First-principles data

hafnium nitride bromide (Pmmn, orthorhombic), freestanding sheet, 3-layer by PBE+D3(BJ) => average nearest-neighbor distance ⟨dNN⟩ 2.333 Å, thickness t measured between outermost atomic centres 23.15 Å, average interlayer spacing 8.628 Å
InGaPAs (R3m, rhombohedral), Ge_In, 1 out of 7 by TASK (remark: doubtful: the moment doesn't fit the electron count, so bands are partly filled on this k-mesh) => net μ_spin per cell 0.557 Bohr magnetons, largest local magnetic moment (spin contribution) 0.069 Bohr magnetons
(001) Fe4B3 surface (C2/c, monoclinic), 11.2 Å thick film by DFT (PBE) => density of states within about 0.2 eV of the Fermi energy 0.639 states/eV per atom, spin polarization near the Fermi level -39.53 %, largest local magnetic moment (spin contribution) 2.295 Bohr magnetons
(100) GaAl2As3 surface (I-4m2, tetragonal), 6.0 Å thick film by DFT (PBEsol) => specific surface energy 0.82 J/m2
PtCuAl4 (P4/mmm), neutral Pt interstitial, 24-atom cell by DFT (PBEsol) => max. displacement of host atoms 2.810 Å
(10-10) wurtzite indium phosphide surface, 14.3 Å thick film by DFT (PBE) => EA 4.01 eV; vs lab value: InP (cubic, F-43m): electron affinity = 4.4 eV
Zr3CN2 (P-3m1, trigonal), neutral V_N, cell size N_atoms = 24 by r2SCAN+rVV10 => density of states within about 0.4 eV of the Fermi energy 0.294 states/eV per atom
ZrPtS2Se2 (Pm, monoclinic), freestanding sheet, 2-layer by PBE+D3(BJ) (remark: doubtful) => EA 4.68 eV
MgZnCl4, Cu_Zn in a sheet, x_Cu = 16.7% by DFT (PBE) => thickness t measured between outermost atomic centres 2.832 Å, avg. dopant–NN distance (6 neighbors) 2.480 Å, relative change in area per atom -0.093 %
MgAl3B8 (Pmmm) by DFT (PBEsol) => a-axis lattice constant 3.266 Å, cell parameter along the b axis 5.239 Å, c 6.026 Å
Ni2GeSi (Pmc21, orthorhombic) by DFT (PBEsol) => lowest zone-centre optic mode frequency (negative when imaginary) 126.8 cm-1
θ-TaN (P-6m2), (11-20) surface, 8.8 Å film by DFT (PBE) (remark: doubtful: it includes the strain energy of another functional's geometry) => specific surface energy 3.14 J/m2
Ru5Ir (R32), Pt substituting for Ir, 1 in 4 by DFT (r2SCAN) => energy of substitution 0.31 eV
(001) S-MgCuAl2 surface, 3.5 Å thick film by DFT (r2SCAN) => density of states within about 0.2 eV of the Fermi energy 0.763 states/eV per atom
chalcopyrite cadmium silicon arsenide (I-42d, tetragonal), In_Cd, 1 out of 8 by DFT (LDA) (remark: doubtful: it includes the strain energy of another functional's geometry) => energy of substitution 0.65 eV
Nb2Cd3P4 (P-43m, cubic) by DFT (r2SCAN) => density of states within about 0.4 eV of the Fermi energy 0.553 states/eV per atom
ZnLa2TiO6 (R-3, rhombohedral), neutral V_La, cell size N_atoms = 30 by hybrid DFT (HSE06) (remark: doubtful: the moment doesn't fit the electron count, so bands are partly filled on this k-mesh) => theoretical largest spacing between adjacent energy levels near the Fermi level 3.444 eV, theoretical E_gap (HOMO-LUMO) 0.000 eV, net μ_spin per cell 1.5 Bohr magnetons, largest local magnetic moment (spin contribution) 0.422 Bohr magnetons; vs lab value: undoped ZnLa2TiO6 (P21/c): band gap = 3.9 eV (powder, diffuse reflectance)
(11-20) CuPt-ordered InGaSb2 surface, 4.4 Å thick film by PBE+D3(BJ) => EA 3.77 eV
RhCo (P63/mmc), (10-10) surface, 9.1 Å film by PET-OMat-S (machine-learned potential) => specific surface energy 1.99 J/m2
Mg2AlInP2O10 (P21, monoclinic), neutral Li_i, cell size N_atoms = 32 by DFT (PBEsol) => max. displacement of host atoms 0.678 Å
Na3YCl6 (R-3), (11-20) surface, 14.1 Å film by DFT (PBE) (remark: doubtful: it includes the strain energy of another functional's geometry) => specific surface energy 0.28 J/m2
Sn8Ge4PbSi3 (P3m1, trigonal) by r2SCAN+rVV10 (remark: doubtful: it includes the strain energy of another functional's geometry) => mixing enthalpy with respect to P3m1 Sn2GeSi and P3m1 Sn2GePb -3.635 meV atom⁻¹
1T-platinum diselenide (P-3m1, trigonal) by optB88-vdW (remark: doubtful: it includes the strain energy of another functional's geometry) => formation enthalpy -0.36 eV atom⁻¹
orthorhombic indium monosulfide, neutral V_S, 32-atom supercell, In-rich conditions by DFT (PBEsol) => defect formation energy 1.18 eV
nickel disilicide (Fm-3m, cubic) by DFT (PBE) => a-axis lattice constant 5.443 Å, crystal density 4.731 g/cm^3, average nearest-neighbor distance ⟨dNN⟩ 2.357 Å, minimum interatomic distance 2.357 Å; vs lab value: a = 5.406 Å (cubic Fm-3m, diffraction), density = 4.83 g/cm³
(111) fcc cobalt surface, 12.2 Å thick film by DFT (PBEsol) => density of states within about 0.2 eV of the Fermi energy 1.000 states/eV per atom, spin polarization near the Fermi level -69.50 %, largest local magnetic moment (spin contribution) 1.746 Bohr magnetons
Zn2NCl (R3m, rhombohedral) by PET-OMAD-S+D3(BJ) (machine-learned potential) => atomic volume 15.7 Å³/atom
(001) B20 rhodium germanide surface (P213, cubic), 9.7 Å thick film by DFT (PBE) => density of states within about 0.2 eV of the Fermi energy 0.542 states/eV per atom
AlH3 (Pnnm), (010) surface, 11.0 Å film by DFT (PBEsol) => specific surface energy 0.50 J/m2
Sc4InN5 (I4/mmm, tetragonal), Cd_In, 1 out of 5 by DFT (LDA) (remark: doubtful) => net μ_spin per cell 0.407 Bohr magnetons, largest local magnetic moment (spin contribution) 0.088 Bohr magnetons
Bi2Sb2SeS3Te2, freestanding sheet by DFT (r2SCAN) (remark: doubtful) => ionization potential 6.11 eV
Ta4NbN5 (P-6m2, hexagonal), C_N (site 2 of 3), x_C = 20% by DFT (PBEsol) => density of states within about 0.4 eV of the Fermi energy 0.270 states/eV per atom